Simulation summary

Task: estimate the DFT-HSE06 result for Cs3Bi2Br9 (space group P-3m1).
Answer: theoretical band gap E_g 3.32 eV
As measured, Cs3Bi2Br9 (P-3m1) has an optical gap of 2.62 eV (powder, absorption edge).

Task: estimate the mTASK result for AuTeI (space group P2₁/c) (based on the r²SCAN-rVV10 crystal structure).
Answer: theoretical smallest direct gap 1.43 eV
Experimentally, it has an optical gap of 0.9 eV (approximate value, spectral reflectance).

Task: estimate the AM05 result for honeycomb lithium iridate.
Answer: elastic stiffness c33 183 GPa, elastic stiffness c44 52.2 GPa and elastic stiffness c66 65.9 GPa

Task: estimate the optB88-vdW result for Li2MoO3(TeO3) (space group P21/c).
Answer: formation energy -2.01 eV/atom

Q: What does DFT-r2SCAN give for PbHfO₃ (lead hafnium oxide) (space group Pbam) (based on the r²SCAN-rVV10 crystal structure) (remark: of the electrons alone, at long wavelengths)?
A: The refraction index is 2.36 and the birefringence Δn is 0.0398.

Task: estimate the PBE+D3 result for rock-salt rubidium iodide.
Answer: ω_max(Γ) with LO-TO splitting 103 1/cm and longitudinal-optical (LO) phonon frequency at the Brillouin zone center 103 1/cm
Measurements on it find a zone-centre LO phonon of 106 cm⁻¹ (at 77 or 295 K).

Task: estimate the r²SCAN+D3 result for AgGaTe₂ (silver gallium ditelluride) (space group I4̄2d).
Answer: formation energy -0.31 eV/atom
Experimentally, it has a formation enthalpy of -140.2 kJ/mol.

Task: estimate the DFT-PBEsol result for B2 HoRh.
Answer: formation energy -0.87 eV/atom
In experiments on it, the formation enthalpy is -174 kJ/mol (298 K, high temperature calorimetry).

Q: What does optB88-vdW give for ZnCr2Se4 (space group Fd-3m)?
A: The net magnetic moment μ is 0.86 μB/atom.
Experimentally, it has a saturation moment per atom of 0.8571 μB (spinel, 2 K, magnetisation).

Q: What does AM05 give for spinel zinc thiochromite (space group Fd3̄m) (remark: without LO-TO splitting)?
A: The highest optical phonon frequency at Γ is 383 1/cm.

Q: What does B3LYP give for marcasite chromium diantimonide?
A: The characteristic Debye temperature Θ is 272 K.
Experimentally, it has a Debye temperature of 290 K (marcasite/loellingite type, 90 K, calorimetric, maximum of the temperature-dependent Debye temperature).

Q: What does HSE06 with spin-orbit coupling give for Rb5Li6B11O22 (space group C2) (on the r2SCAN structure)?
A: The theoretical band gap E_g is 6.09 eV.

Task: estimate the optB86b-vdW result for PrLuSe₃ (space group Cmcm).
Answer: a-axis length 4.022 Å, b-axis lattice constant 13.012 Å and lattice parameter c 9.939 Å
Experiment gives it a = 4.005, b = 12.996, c = 9.865 Å (single crystal, 193 K, single-crystal X-ray diffraction, on the paper's own axes).

Task: estimate the PBE0 result for Rb3Ta2AsS11 (space group Cc).
Answer: a-axis length 14.632 Å, b-axis lattice constant 13.376 Å, lattice parameter c 9.847 Å and unit-cell angle β 97.95 degrees

Task: estimate the HSE06+D3 result for Lu₅Ge₃ (space group P6₃/mcm).
Answer: mean atomic volume 22.1 Å³/atom

Q: What does r²SCAN+rVV10 give for layered perovskite Sr2RuO4 (space group I4/mmm)?
A: The P-wave velocity is 6.53 km s⁻¹, the transverse sound velocity v_t is 3.63 km s⁻¹ and the characteristic Debye temperature Θ is 501 K.
As measured, it has a Debye temperature of 410 K (calorimetric, T^3 term of the specific heat).

Task: estimate the B3LYP result for SrAuSi3 (space group I4mm).
Answer: formation energy -0.22 eV/atom

Q: What does AM05 give for Eu₂ZnGe₂OS₆ (space group P4̄2₁m)?
A: The mean atomic volume is 21.9 Å³/atom.

Task: estimate the r²SCAN, corrected for spin-orbit coupling result for RbPb₂Br₅ (space group I4/mcm).
Answer: formation energy -1.26 eV/atom

Q: What does vdW-DF2 give for CsCuS6 (space group P-1)?
A: The a-axis length is 7.497 Å, the b-axis lattice constant is 11.031 Å, the lattice parameter c is 11.586 Å, the angle between the b and c axes is 74.29 degrees, the unit-cell angle β is 86.17 degrees and the angle between the a and b axes is 78.66 degrees.

Q: What does DFT-HSE06 give for wulfenite (lead molybdenum oxide) (space group I4₁/a) (remark: the highest of several in any direction)?
A: The longitudinal-optical (LO) phonon frequency at the Brillouin zone center is 921 1/cm.

Task: estimate the RPBE result for Na₂Ti₆O₁₃ (disodium hexatitanate) (space group C2/m).
Answer: a-axis length 15.463 Å, b-axis lattice constant 3.777 Å, lattice parameter c 9.373 Å and unit-cell angle β 99.70 degrees

Q: What does HSEsol give for rutile NiF2 (space group P42/mnm)?
A: The characteristic Debye temperature Θ is 470 K.
In the lab, it shows a Debye temperature of 459 K (single crystal, from elastic constants).

Task: estimate the RPA result for SbO₂ (antimony dioxide) (space group Pna2₁) (r2SCAN-optimized structure).
Answer: atomisation energy per atom 4.06 eV/atom
In the lab, SbO2 (phase not stated) shows a cohesive energy of 4.1853 eV per atom (0 K).

Task: estimate the B3LYP result for CeOs₄P₁₂ (space group Im3̄).
Answer: m_spin(Ce) 0.91 Bohr magnetons

Task: estimate the r²SCAN0 result for La₃LuSe₆ (space group Pnnm).
Answer: a-axis length 14.746 Å, b-axis lattice constant 17.739 Å and lattice parameter c 4.180 Å
Measurements on it find a = 14.62, b = 17.574, c = 4.154 Å (193 K, diffraction, on the paper's own axes).

Task: estimate the DFT-PBEsol result for rock-salt chromium(III) nitride (space group Fm3̄m) (remark: in the listed cell's axes, as a mean over any domains of the calculated Pmmn structure).
Answer: elastic stiffness c11 596 GPa, elastic stiffness c12 121 GPa, elastic stiffness c13 121 GPa, elastic stiffness c33 596 GPa, elastic stiffness c44 116 GPa and elastic stiffness c66 116 GPa
Experimentally, CrN (Fm-3m) has a C11 of 540 GPa (film, X-ray diffraction strain analysis of a polycrystalline coating).

Q: What does PBE+D3 give for magnetite (triiron tetraoxide) (space group Fd3̄m) (remark: D3 may have made this false)?
A: The net magnetic moment μ is 0.57 μB/atom.
As measured, Fe3O4 (Fd-3m) has a saturation moment per atom of 0.6 μB (spinel, from saturation magnetisation).

Task: estimate the r²SCAN+rVV10 result for BiCu3O2(SeO3)2Cl (space group Pmmn).
Answer: a-axis length 6.296 Å, b-axis lattice constant 9.625 Å and lattice parameter c 7.190 Å
When it is measured, a = 6.354, b = 9.63, c = 7.22 Å (diffraction, on the paper's own axes).

Q: What does PBE+D3 give for BaIn₂O₄ (space group P2₁/c)?
A: The a-axis length is 10.463 Å, the b-axis lattice constant is 5.878 Å, the lattice parameter c is 14.527 Å and the unit-cell angle β is 109.86 degrees.

Q: What does RPBE give for zinc-blende GaAs (space group F-43m)?
A: The bulk elastic modulus is 55 GPa.
In experiments on it, the bulk modulus is 75.5 GPa (300 K, adiabatic).

Q: What does BLYP give for FePS₃ (iron thiophosphate) (space group C2/m) (remark: it relaxed far from the starting structure)?
A: The m_spin(Fe) is 3.31 Bohr magnetons.
Measurements on it find an ordered moment of 4.52 μB (monoclinic layered, single crystal, for Fe, 2 K, single-crystal neutron diffraction).